DFT results

r2SCAN+U predicts that Li₂CoO₃ (Fdd2) has an atomic volume of 7.9 Å3/atom.
r2SCAN predicts that BaTiSi3O9 (P-6c2) has an atomic volume of 13.4 Å3/atom. When BaTiSi3O9 (P-6c2) is measured, the volume is 13.31 Å³/atom (diffraction).
r2SCAN predicts that ThHfN₂ (R3̄m) has an atomic volume of 14.1 Å3/atom.
r2SCAN0 gives KBF₄ (I4₁/a) an atomic volume of 13.2 Å3/atom. In experiments on KBF4 (Pnma), the volume is 13.97 Å³/atom (diffraction).
r2SCAN+rVV10 predicts that NaAl₂F₇ (Pmmn) has an atomic volume of 11.7 Å3/atom.
r2SCAN+U predicts that MgMoO3 (Cc) has an atomic volume of 10.9 Å3/atom.
r2SCAN predicts that CsPd3Se3S (P3m1) has an atomic volume of 28.9 Å3/atom.
r2SCAN predicts that CeMg₈Ni (P4/m) has an atomic volume of 21.9 Å3/atom.
PBE gives TaCo₃B₂ (Cmmm) (spin-restricted) an atomic volume of 9.8 Å3/atom.
r2SCAN gives EuB2O3F2 (Pmn21) an atomic volume of 11.0 Å3/atom.
r2SCAN gives LiScSnO₄ (Imma) an atomic volume of 12.2 Å3/atom.
HSE06 predicts that Sr2(NO3)(OH)3 (P-62m) has an atomic volume of 11.3 Å3/atom. Measurements on Sr2(NO3)(OH)3 (P-62m) find a volume of 11.20 Å³/atom (293 K, diffraction).